[hybrid DFT (HSE06)] Y3Fe2Mg (space group P4/mmm) (remark: doubtful: it relaxed to a cell whose proportions differ from the given one's by over 8%): lowest optical phonon at the zone centre (negative if imaginary) = 82.99 cm⁻¹
[DFT (PBEsol)] Be2Cd2ZnHgS6 (space group Cm), [100], [010] shear strain component = +1.5%: energy relative to the unstrained cell = 0.249 meV/atom, shear stress = 0.264 GPa
[DFT (PBEsol)] CaInN (space group P4/nmm), fixed SrInN cell: lowest optical phonon at the zone centre (negative if imaginary) = 80.30 cm⁻¹
[DFT (r2SCAN)] CoRh3Fe2Ga2 (space group Fmmm): density of states within about 0.4 eV of the Fermi level = 0.443 states/eV per atom, spin polarisation near the Fermi level = -12.99 %, highest zone-centre vibration of the computed cell = 287.5 cm⁻¹, largest spin moment on one atom = 3.337 μB, energy of mixing from Co2FeGa and Rh2FeGa in the P4/mmm structure = 13.90 meV/atom
[DFT (PBEsol)] Ag2ZnSiO4 (space group Pc), biaxially strained by -3% in the (001) plane: lowest optical phonon at the zone centre (negative if imaginary) = 37.84 cm⁻¹
[HISS] ordered Cd0.75Zn0.25O (space group P-43m), (110)-plane biaxial strain: +1%, cell clamped out of plane: calculated band gap = 2.01 eV; vs experiment: unstrained Cd0.75Zn0.25O (alloy, Fm-3m): optical gap 2.8 eV
[hybrid DFT (HSE06)] Ta3V2CN4 (space group P-6m2): density of states within about 0.2 eV of the Fermi level = 0.250 states/eV per atom
[hybrid DFT (HSE06)] PbVO2H (space group P4/mmm), fixed BaVO2H cell: magnetic moment = 0.40 μB per atom
[DFT (r2SCAN)] Au2AsPO8 (space group C2), under uniaxial strain of +3.6% in the [010] direction, other dimensions fixed: static dielectric constant = 5.8
[DFT (LDA)] NbP (space group Pnma): volume = 15.7 Å³ per atom
[HSE06+BSE] Mg2SiO4 (space group P-3m1), uniaxially strained by +2.4% along [11-20]: refractive index at 589 nm with excitons = 1.751; vs experiment: unstrained Mg2SiO4 (forsterite, Pnma): refractive index 1.63 (at 589 nm, single listed value)
[DFT (r2SCAN)] ZrTiSi (space group P4/nmm): density of states within about 0.4 eV of the Fermi level = 0.776 states/eV per atom
[rVV10] Mo3S3Se2Te (space group Cm): calculated band gap = 0.75 eV
[DFT (r2SCAN)] Ti6Mn3Al2Tl (space group Cmmm): density = 6.514 g/cm³, mean distance to the nearest neighbour = 2.618 Å, lattice constant a = 4.335 Å, lattice constant b = 13.02 Å, lattice constant c = 6.417 Å, mean distance from the Al site to its 12 nearest neighbours = 2.902 Å
[DFT (r2SCAN)] Li2MgGeTe4 (space group I-4), biaxially strained by -1% in the (001) plane: lattice constant a = 6.398 Å, lattice constant c = 12.22 Å, density = 4.123 g/cm³, mean distance to the nearest neighbour = 2.666 Å, shortest distance from Te to its first shell of neighbours = 2.599 Å, longest distance from Te to its first shell of neighbours = 2.825 Å
[DFT (PBEsol)] InGaY4P6 (space group Cm): volume = 25.4 Å³ per atom